Simulation summary

At the SevenNet-l3i5 (machine-learned potential) level, Mo3TiN4 (P2/m) (-0.8% (001) biaxial strain) shows a mean atomic volume of 10.0 Å^3/atom.
According to GGA-PBEsol, Pt6TiSi6 (P6/mmm) (at p = 10 GPa) has a mean atomic volume of 14.5 Å^3/atom.
According to r2SCAN+D3(BJ), Se (R-3) has a mean atomic volume of 27.3 Å^3/atom. Experiment gives it a volume of 27.51 Å³/atom (diffraction).
At the DFT-LDA level, wurtzite AlSb (P6_3mc) (-4.5% (0001) biaxial strain) shows a mean atomic volume of 26.5 Å^3/atom. In experiments on unstrained AlSb (F-43m), the volume is 28.86 Å³/atom (diffraction).
According to GGA-PBEsol, Pt3TeO6 (R3) has a mean atomic volume of 13.0 Å^3/atom.
According to PET-MAD-S 1.6+D3(BJ) (machine-learned potential), Ga2In2SSe3 (P3m1) (at p = 1 GPa) has a mean atomic volume of 25.2 Å^3/atom.
According to GGA-PBEsol, InLi (Pm-3m) has a mean atomic volume of 18.6 Å^3/atom. Measurements on InLi (Fd-3m) find a volume of 19.53 Å³/atom (diffraction).
At the GGA-PBEsol level, CdZn3O4 (P1) (P1 order with 42% unlike pairs) shows a mean atomic volume of 12.9 Å^3/atom.
According to GGA-PBE, BiSn2Ni3Cu (Cm) (-2% axial strain in the [001] direction) has a mean atomic volume of 17.7 Å^3/atom.
According to PET-OMAD-S (machine-learned potential), InGaAlN3 (Cm) has a mean atomic volume of 12.4 Å^3/atom.
According to PET-OMAD-S (machine-learned potential), InAlB2Sb4 (Cm) (-2% biaxial strain in the (001) plane) has a mean atomic volume of 23.7 Å^3/atom.
According to GGA-PBE, AsS (Fm-3m) has a mean atomic volume of 19.3 Å^3/atom. Measurements on AsS (P21/c) find a volume of 24.91 Å³/atom (293 K, diffraction).
According to Tersoff (force field), Si7C (P-43m) has a mean atomic volume of 17.0 Å^3/atom.
At the GGA-PBE level, CuZnMg (Imma) shows a mean atomic volume of 15.4 Å^3/atom.
According to GGA-PBEsol, K2Si2O5 (I4_1/a) has a mean atomic volume of 16.4 Å^3/atom. Experiment gives K2Si2O5 (Cc) a volume of 15.15 Å³/atom (150 K, diffraction).
According to SevenNet-0 (machine-learned potential), Ta2O5 (Pmmn) (-1.5% axial strain in the [001] direction) has a mean atomic volume of 14.0 Å^3/atom. In the lab, unstrained Ta2O5 (Pmmm) shows a volume of 12.73 Å³/atom (diffraction).
At the GGA-PBE level, PbGe2Si7 (R3m) shows a mean atomic volume of 22.9 Å^3/atom.
At the DFT-LDA level, NiCu3 (I4/mmm) shows a mean atomic volume of 10.8 Å^3/atom.
According to SevenNet-0 (machine-learned potential), In3AlSb3As (Pmmm) (-0.8% uniaxial strain along [100]) has a mean atomic volume of 26.5 Å^3/atom.
According to PET-MAD-S 1.6 (machine-learned potential), Cd3ZnS4 (P-43m) (at 6 GPa) has a mean atomic volume of 21.9 Å^3/atom.
At the PET-OMAD-S (machine-learned potential) level, Cu3CTe (Pmmm) shows a mean atomic volume of 14.8 Å^3/atom.
According to SevenNet-0 (machine-learned potential), TlCe3 (Pm-3m) (+2% (001) biaxial strain) has a mean atomic volume of 28.6 Å^3/atom.
At the WC level, Nb4N2O (P-6m2) shows a mean atomic volume of 12.5 Å^3/atom.
At the GGA-PBEsol level, Ni3TeO6 (R3) (ferromagnetic (10-10) planes stacked antiferromagnetically) shows a mean atomic volume of 10.2 Å^3/atom. Measurements on Ni3TeO6 (R3) find a volume of 10.37 Å³/atom (292 K, diffraction).
According to Stillinger-Weber (force field), Cd3Zn2Se5 (R3m) (+1.5% biaxial strain in the (11-20) plane) has a mean atomic volume of 26.1 Å^3/atom.
At the GGA-PBE level, NbTiGe2Si2 (C2) shows a mean atomic volume of 15.4 Å^3/atom.
According to GGA-PBEsol, Pb2CuZr (P4/nmm) (+2.4% (001) biaxial strain) has a mean atomic volume of 21.6 Å^3/atom.
At the GGA-PBEsol level, cubic ZrSrO3 (Pm-3m) shows a mean atomic volume of 14.1 Å^3/atom. As measured, ZrSrO3 (Pnma) has a volume of 13.79 Å³/atom (diffraction).
According to EAM (force field), NiCu2Al (R-3m) has a mean atomic volume of 12.8 Å^3/atom.
At the EDIP (force field) level, open-framework Si (Si24) (Cmcm) shows a mean atomic volume of 22.3 Å^3/atom. As measured, Si (Fd-3m) has a volume of 20.02 Å³/atom (298 K, diffraction).
According to PW91, VNi2Si (Pmm2) has a mean atomic volume of 11.7 Å^3/atom.
According to GGA-PBEsol, SnTiS4 (Pc) (-1.2% (001) biaxial strain) has a mean atomic volume of 18.7 Å^3/atom.